Calculated properties

* ordered W0.75Mo0.25S0.75Te1.25 (space group #1), neutral vacancy on the Te sublattice (V_Te) (site 1 of 5), 24-atom cell, from the pure elements: r2SCAN+rVV10 formation energy 2.55 eV
* GaCu2Ti(110) slab (space group #225), 8.4 Å film: r2SCAN+D3(BJ)-ATM density of states within about 0.2 eV of the Fermi level 0.539 states/eV per atom
* AlLiRb2H6 (space group #225), Ba-on-Rb substitution (Ba_Rb), 1 in 8: B1WC calculated gap between filled and empty levels 0.000 eV
* AlRbO2(110) slab (space group #122), 11.9 Å film: PBEsol electron affinity 1.74 eV
* Pd2La3Si2N3 (space group #139), Al-on-Si substitution (Al_Si), 1 in 10: r2SCAN density of states within about 0.4 eV of the Fermi level 0.319 states/eV per atom
* Fe2WV(110) slab (space group #123), 3.9 Å film: LDA calculated band gap 0.00 eV
* Au3Ni4(100) slab (space group #139), 4.1 Å film: r2SCAN net magnetic moment 0.45 μB/atom
* Fe5Si3 (space group P63/mcm), Ir substituting for Fe (8-fold site), 1 in 20: HSE06 density of states within about 0.4 eV of the Fermi level 0.251 states/eV per atom, spin polarisation near the Fermi level -29.12 %, net spin moment of the cell 39.38 μB, largest spin moment on one atom 2.597 μB
* chalcopyrite AgAlS2 (space group I-42d), Fe substituting for Ag, 1 in 8: r2SCAN calculated widest gap near the Fermi level 1.154 eV, calculated gap between filled and empty levels 0.495 eV; vs lab value: undoped AgAlS2 (I-42d): band gap = 3.19 eV (single crystal, 300 K, thermoreflectance)
* ordered Mg0.5Zn0.5Rh2Ga (space group #123): PBEsol density of states within about 0.4 eV of the Fermi level 0.328 states/eV per atom
* Pt2Pd4B (space group Fddd), neutral Pt vacancy, 28-atom cell: optB88-vdW density of states within about 0.4 eV of the Fermi level 0.931 states/eV per atom
* HfPdSb (space group P-62m): LAK density of states within about 0.4 eV of the Fermi level 0.590 states/eV per atom